Calculated properties

Formula, Space group, System, Functional, Remark, Result, expt.
PICl6, P-421m, -, r²SCAN+D3(BJ), doubtful, directionally averaged hole effective mass (harmonic mean) 5.893 mₑ, -
Nb2Mo3Se10, Cm, -1.2% biaxial strain in the (001) plane, rVV10, -, DOS within ~0.4 eV of EF 0.348 states/eV per atom; elastic strain energy 2.259 meV atom⁻¹; ⟨σ∥⟩ (tension positive) -1.438 GPa, -
TiRuNiSi3, Pm, -, MACE-MPA-0 (machine-learned potential), without LO-TO splitting, highest phonon wavenumber at q = 0 (without LO–TO splitting) 387 cm-1, -
BaRh3Zn2, P6/mmm, -, HSE06, -, bulk modulus K 113 GPa, -
C20H16Br2, P-1, at p = 6 GPa, r²SCAN+D4, doubtful: the cell isn't fully relaxed, calculated Eg (direct) 3.207 eV, -
IrGe, Pnma, -, GGA-PBEsol, -, θD from the mean sound velocity 283.6 K, "Debye temperature 158 K (orthorhombic MnP-type, ceramic, calorimetric, low-temperature specific heat fit below 6 K)"
cinnabar (HgS), P3221, -, PBEsol+D3(BJ), -, directionally averaged hole effective mass (harmonic mean) 0.909 mₑ, -
Pb2Sn2MgTe5, R3m, -, r²SCAN, -, calculated energy band gap 0.52 eV, -
In5GaP6, P3m1, (0001) in-plane biaxial strain of +1%, PET-OMat-S (machine-learned potential), -, volume 25.9 Å³ per atom, -
D022 VPt3, -, "ε_[001] = -3%, uniaxial", TM, -, net magnetic moment μ 0.13 μ_B/atom, "unstrained VPt3 (I4/mmm): saturation moment per atom 0.025 μB (4.2 K, high-field magnetization to 150 kOe)"
Cu3BiTe4, C2/m, -, r²SCAN, -, formation energy per atom -0.01 eV/atom, -
Sc3Pd, Cmcm, -, r²SCAN, -, DOS within ~0.2 eV of EF 1.410 states/eV per atom, -
NaBaVF6, P312, (0001) in-plane biaxial strain of +0.5%, rSCAN, -, net magnetic moment μ 0.22 μ_B/atom, -
Sc4Ag2AuAl, R-3m, -, SevenNet-0 (machine-learned potential), -, formation energy per atom -0.51 eV/atom, -
L10 NbIr, -, "ε_[001] = +1%, uniaxial", HSEsol, -, DOS within ~0.2 eV of EF 0.616 states/eV per atom; mean magnitude of the group velocity on the Fermi surface 8.492 10⁵ m/s, -
MnCr6Al6, Immm, -, WC, doubtful, net magnetic moment μ 0.28 μ_B/atom, -
SrCaFeGeO6, F-43m, -, BEEF-vdW, -, volume 11.5 Å³ per atom, -
Sc4WMn5, P4/mmm, FM state, r²SCAN, doubtful, formation energy per atom 0.02 eV/atom, -
Ca2HgC3N6, C2/m, -, GLLB-SC, -, calculated energy band gap 2.85 eV, -
BaMg2Ge2, I4/mmm, -, HSEsol, -, DOS within ~0.2 eV of EF 0.192 states/eV per atom, -
TePCl, P3m1, lattice parameters set to TeAsCl values, HSE06+D3, -, calculated energy band gap 1.46 eV, -
CdCrRh2, P4/mmm, -, r²SCAN, "doubtful: a missing or small moment may come from starting with too little spin, or none", DOS within ~0.2 eV of EF 0.821 states/eV per atom; Hill-averaged shear modulus GH 89.64 GPa; modulus of elasticity (Hill average) 233.4 GPa; stiffness matrix element C11 363.8 GPa; stiffness matrix element C12 91.57 GPa; stiffness matrix element C13 144.4 GPa, -
W4V3, R-3m, -, r²SCAN, -, theoretical density 14.28 g/cc; mean nearest-neighbour (NN) spacing 2.666 Å; a-axis lattice constant 4.363 Å; c lattice constant 18.80 Å; V-site bond length averaged over the 8 nearest neighbours 2.676 Å, -
Y2AsBi, P4/mmm, -, BLYP, -, DOS within ~0.2 eV of EF 0.101 states/eV per atom; Hill-averaged shear modulus GH 39.43 GPa; modulus of elasticity (Hill average) 96.98 GPa; stiffness matrix element C11 109.9 GPa; stiffness matrix element C12 47.16 GPa; stiffness matrix element C13 22.40 GPa, -
Cd5Hg2S7, R3m, -, r²SCAN, -, electron effective mass 0.10 mₑ, -
C5H8S3, C2/c, -, HSE06+D3, -, theoretical density 1.403 g/cc; mean nearest-neighbour (NN) spacing 1.238 Å; a-axis lattice constant 11.61 Å; b lattice parameter 7.744 Å; c lattice constant 9.099 Å; cell angle beta (conventional cell) 108.0 °, -
C10H9ClN2O, P-1, -, CAM-B3LYP, -, calculated Eg (direct) 6.995 eV, -
PtSn, Pm-3m, -, LDA (VWN), -, DOS within ~0.2 eV of EF 0.520 states/eV per atom; mean magnitude of the group velocity on the Fermi surface 7.467 10⁵ m/s, -
HfTiIr2Co2Ga2, P-4m2, -, HSE06, doubtful: it includes the strain energy of another functional's geometry, formation energy per atom -0.85 eV/atom, -
PtNi7, P-6m2, "+2.4% biaxial strain in the (0001) plane, other dimensions held", HSE06, -, calculated energy band gap 0.00 eV, -
V6C3O, R3, -, r²SCAN, -, formation energy per atom -0.87 eV/atom, -
YCoNi3Sn6, Cm, -, GGA-PBEsol, -, DOS within ~0.4 eV of EF 0.583 states/eV per atom, -